Crystal & Symmetry & Case & experiment & Functional & Result \\
\hline
MgAgZn2 & Cmmm & - & - & BEEF-vdW & mean atomic volume 18 Å³ per atom \\
Ti4NiCu & P4/mmm & - & - & WC & electronic DOS in a window of about ±0.2 eV centered on the Fermi energy 0.654 states/eV per atom \\
Ba2CaMgZn2Se6 & C2/m & - & - & r²SCAN & average high-frequency dielectric constant 5.526; static refractive index n(0) averaged over directions 2.351 \\
SnCdSe2 & P-4m2 & - & - & r²SCAN & mean atomic volume 33 Å³ per atom \\
silicon disulfide & Pna2$_1$ & - & SiS2 (I-42d): volume 21.34 Å³/atom (diffraction) & PET-OMAD-S (machine-learned potential) & mean atomic volume 22 Å³ per atom \\
Ba$_2$Sb & Fm$\bar{3}$m & - & - & rev-vdW-DF2 & electronic DOS in a window of about ±0.2 eV centered on the Fermi energy 0.862 states/eV per atom; Fermi-surface average of v$_F$ 3.256 10⁵ m/s; G$_{VRH}$ 8.55 GPa; E$_{VRH}$ 23.12 GPa; stiffness matrix element C11 45.01 GPa; stiffness matrix element C12 16.64 GPa \\
C14 Be$_2$Mo & P6$_3$/mmc & - & - & PBEsol & mean atomic volume 10 Å³ per atom \\
CdMg$_2$O$_4$Zn & I$\bar{4}$2m & - & - & HSE06 & calculated direct gap E$_g$,dir 2.989 eV \\
Ge$_6$STe$_5$ & P$\bar{3}$m1 & - & - & MACE-MPA-0 (machine-learned potential) & compression modulus 51 GPa \\
NiPdSn$_4$ & P4/mmm & at 4 GPa & - & r²SCAN & mean atomic volume 21 Å³ per atom \\
Cu$_2$GaS$_4$Y & I$\bar{4}$ & - & - & r²SCAN & ΔH$_f$ -1.1 eV per atom \\
InRh$_2$Ta$_2$ & I4/mmm & - & - & r²SCAN & mean atomic volume 17 Å³ per atom \\
AgAu$_2$Ga$_2$Y & P$\bar{3}$m1 & - & - & r²SCAN & ab-plane electron-phonon resistivity at room temperature 25.68 μΩ cm; phonon contribution to the c-axis resistivity at room temperature 45.24 μΩ cm; total EPC strength λ 0.946; conduction-electron mean free path at room temperature 4.183 nm \\
CFe$_2$Ga$_2$Y & P4/mmm & +3% biaxial strain in the (001) plane, other dimensions held & - & LDA & electronic DOS in a window of about ±0.2 eV centered on the Fermi energy 0.818 states/eV per atom; strain energy E$_s$ 33.24 meV/atom; average in-plane stress (tensile positive) 12.67 GPa \\
F$_4$Na$_2$O$_2$W & C2/m & - & - & r²SCAN & mean distance between the sodium site and the 12 closest atoms 2.889 Å \\
La3Bi2S & Immm & - & - & HSE06 & electronic DOS in a window of about ±0.2 eV centered on the Fermi energy 0.302 states/eV per atom \\